Calculated properties

Formula  Space group  System  Functional  Remark  Result  observed
W3Mo  R-3m  +3.6% biaxial strain in the (11-20) plane  PET-MAD-S 1.6 (machine-learned potential)  -  volume 16.6 Å³ per atom  -
PbAl2TiO6  P-3m1  -  DFT (PBE)  -  density of states within about 0.2 eV of the Fermi level 0.410 states/eV per atom; spin polarisation near the Fermi level 50.47 %  -
rock salt SnTe  -  -  PET-OMAD-S (machine-learned potential)  -  shear modulus (Hill average) 21.67 GPa; Young's modulus (Hill average) 55.73 GPa; Poisson's ratio (Hill average) 0.286; longitudinal speed of sound in a polycrystal 3.309 km/s; transverse speed of sound in a polycrystal 1.811 km/s; elastic Debye temperature 191.5 K  shear modulus 19.7 GPa (ultrasonic pulse echo), Young's modulus 51.2 GPa (ultrasonic pulse echo), Poisson's ratio 0.267 (isotropic average of measured elastic constants), longitudinal speed of sound 3005 m/s, transverse speed of sound 1838 m/s, Debye temperature 132 K (cubic)
InGaAlP3  P3m1  +3% biaxial strain in the (0001) plane, other dimensions held  DFT (PBEsol)  doubtful  static dielectric constant 13.5  -